Computed values

MoZn4In7Sn4Sb15Br in P1 by r²SCAN+rVV10 => energy of formation -0.07 eV/atom
Rb9Sc8O16 in Cmmm by r²SCAN+rVV10 => energy of formation -2.84 eV/atom
Sr2Zr10Bi2N5 in I-4m2 by r2SCAN => energy of formation -1.27 eV/atom
La6Zn2O6Te2Se3 in I-4m2, (001) surface plane by r2SCAN => surface energy 0.73 J/m2
Sc2BO in Cmcm by r2SCAN => density 4.00 g/cm³, energy above competing phases 72 meV/atom, cohesive energy 6.15 eV/atom, states at Fermi level 0.30 per eV per atom
Sc2Ta2W3Re2 in P-3m1 by r²SCAN+rVV10 => density 15.09 g/cm³, energy above competing phases 244 meV/atom, cohesive energy 7.35 eV/atom, states at Fermi level 0.68 per eV per atom
Bi2CuO4 in P4/ncc by r²SCAN+U => shear modulus 28 GPa, Young's modulus 72 GPa
KLiCu2Si4O10F2 in P-1 by a learned potential, on slabs that it relaxed and DFT didn't => mean surface energy of the equilibrium shape, from slabs that a learned potential relaxed and DFT didn't 0.58 J/m², share of the equilibrium shape on its main form of face, from slabs that a learned potential relaxed and DFT didn't 64 %, flatness of the equilibrium shape, from slabs that a learned potential relaxed and DFT didn't 3.46, elongation of the equilibrium shape, from slabs that a learned potential relaxed and DFT didn't 1.03, sphericity of the equilibrium shape, from slabs that a learned potential relaxed and DFT didn't 0.68
triclinic BiNiO3 by r²SCAN+U => volume 11.8 Å³/atom
ThCu2As2 in P-3m1 by r2SCAN => energy of formation -0.75 eV/atom
CsInF3 in Fm-3m by HSE06 => computed band gap 3.87 eV
MnTe2 in P-3m1 by r²SCAN+U => shear modulus 9 GPa, Young's modulus 24 GPa
Zr36IrAl17C18 in P-6m2 by r2SCAN => energy of formation -0.73 eV/atom
antiperovskite La3AlC by r²SCAN+rVV10 => bulk modulus 59 GPa
CuScS2 in P3m1 by r2SCAN => volume 18.1 Å³/atom; vs lab value: volume = 18.40 Å³/atom (diffraction)
WTe2 in C2/m by r²SCAN+rVV10 => bulk modulus 42 GPa
La2Bi4Al3Ir3O18 in P-3, (10-10) surface plane by r2SCAN (remark: perhaps lowered by a distortion) => surface energy 1.28 J/m2
Ba2TaSbP2 in Pnma, (102) surface plane by r²SCAN+rVV10 => surface energy 0.69 J/m2
GeSi4H2Cl in C2/m by r²SCAN+rVV10 => volume 19.4 Å³/atom
Ni3RhPt2 in C2/m by r2SCAN => bulk modulus 225 GPa
MgMo2O7 in Pa-3 by r2SCAN => bulk modulus 31 GPa
YPd6Sn in Fm-3m by PBEsol => net moment 0.00 μB/atom
CuSe2 in Pnnm by r2SCAN => energy of formation -0.14 eV/atom; vs lab value: formation enthalpy = -43.1 kJ/mol (at 298 K, by calorimetry)
Ca4HfP2Se3 in R-3m by r²SCAN+rVV10 => density 4.50 g/cm³, energy above competing phases 41 meV/atom, cohesive energy 5.02 eV/atom